Calculated properties

strontium disulfide (SrS₂) (space group I4/mcm) was studied in PBEsol, where its elastic stiffness c33 equals 94.42 GPa, its elastic stiffness c44 equals 29.70 GPa, its ν (Hill average) equals 0.260, its vL (polycrystal) equals 5.135 km/s, its S-wave velocity of the polycrystalline material equals 2.923 km/s and its Debye temperature from elastic wave velocities equals 339.6 K.

Within r2SCAN, PbCl2-type calcium fluoride (-3% uniaxial strain along [010]) is found to have a cell parameter a of 5.979 Å, a unit-cell parameter b of 3.457 Å, a unit-cell parameter c of 7.056 Å, a crystallographic density Dx of 3.555 g/cm3, an average nearest-neighbor distance ⟨dNN⟩ of 2.322 Å and a shortest Ca–neighbor distance in the first coordination shell of 2.273 Å. In experiments on CaF2 (Pnma), a = 6.018, b = 3.614, c = 7.023 Å (single crystal, single-crystal X-ray diffraction, on the paper's own axes). In experiments on unstrained CaF2 (cubic, Fm-3m), the density is 3.18 g/cm³ (293 K).

CuAl (space group P4/mmm) (on the lattice of TiAl) was studied in PBEsol, where its frequency of the lowest Γ-point optical mode (negative values denote imaginary frequencies) equals 113.8 1/cm.

ZrPdS₄ (space group P2/m) (+2.4% biaxial strain in the (100) plane) was studied in rVV10, where its maximum first-shell Pd–neighbour separation r_max equals 2.499 Å and its strain component in the direction normal to (100) equals -2.659 %.

SiZr₂NbO₈ (space group P4̄m2) was studied in MACE-MPA-0 (machine-learned potential), where its mean atomic volume equals 11 Å³/atom.

Within PBEsol, NaTlIn₂C₂ (space group P6̄m2) is found to have a compression modulus of 51 GPa.

Within PBE0@PBE, CaSrZr₂O₆ (space group Amm2) is found to have a computed electronic band gap of 6.2 eV.

Within AM05, Rb2NiTe2 (space group Immm) (+2% uniaxial strain along [010]) is found to have a mean atomic volume of 34 Å³/atom.